Simulation summary

Calculations on Ni3Co3Fe2 in No. 47 with r2SCAN meta-GGA (remark: doubtful: it includes the strain energy of another functional's geometry) yield a formation energy of -0.08 eV per atom.

Calculations on CaCu2ZrSn2 in R3m with MACE-MPA-0 (machine-learned potential) yield a formation energy of -0.40 eV per atom.

Calculations on Sc6GaTe2 in P-62m with r2SCAN meta-GGA yield a formation energy of -0.82 eV per atom.

With r2SCAN meta-GGA, we obtain for GeSc2SeTe3 in Imm2 (remark: doubtful: it includes the strain energy of another functional's geometry) a formation energy of -1.02 eV per atom.

Calculations on In3Al2GaS3Se3 in Cm with PET-OMat-S+D3(BJ) (machine-learned potential) yield a formation energy of -0.61 eV per atom.

Calculations on Ta2SnCaO7 in No. 74 with SevenNet-0 (machine-learned potential) yield a formation energy of -2.67 eV per atom.

Calculations on Zn3SSe2 in No. 156 with PET-MAD-S 1.6+D3(BJ) (machine-learned potential) yield a formation energy of -0.91 eV per atom.

Calculations on PbCd5Se2S3Te in Cm with SCAN (remark: doubtful: it includes the strain energy of another functional's geometry) yield a formation energy of -0.61 eV per atom.

Calculations on α-quartz germanium dioxide in No. 152 with DFT-LDA (remark: doubtful: it includes the strain energy of another functional's geometry) yield a formation energy of -1.84 eV per atom. Experiment gives it a formation enthalpy of -550 kJ/mol (298 K, thermochemical tables).

Calculations on ordered Ga0.2Al0.8Sb in No. 44 with rev-vdW-DF2 (remark: doubtful: it includes the strain energy of another functional's geometry) yield a formation energy of -0.17 eV per atom.

With PET-OMAD-S (machine-learned potential), we obtain for In6P4SbAs in No. 21 a formation energy of -0.16 eV per atom.

With SevenNet-l3i5+D3(BJ) (machine-learned potential), we obtain for SnPtZr in No. 216 a formation energy of -1.02 eV per atom.